Compound  Symmetry  Functional  Volume [A^3/atom]  experiment
IrFeSr2O6  I4/mmm  DFT-r2SCAN  12  -
LaNaS2  P-3m1  r2SCAN+rVV10  25  -
SmZn2  Imma  DFT-PBE  21  volume 21.01 Å³/atom (diffraction)
TaAg2LiTe4  P-42m  r2SCAN+rVV10  30  -
Ti2Pt6Al7  R-3  DFT-r2SCAN  16  -
Pd2Mn  Immm  DFT-r2SCAN  15  -
Sr2SiSe4  P2_1/c  HSEsol  27  -
FeF4  Fdd2  r2SCAN+U+rVV10  12  -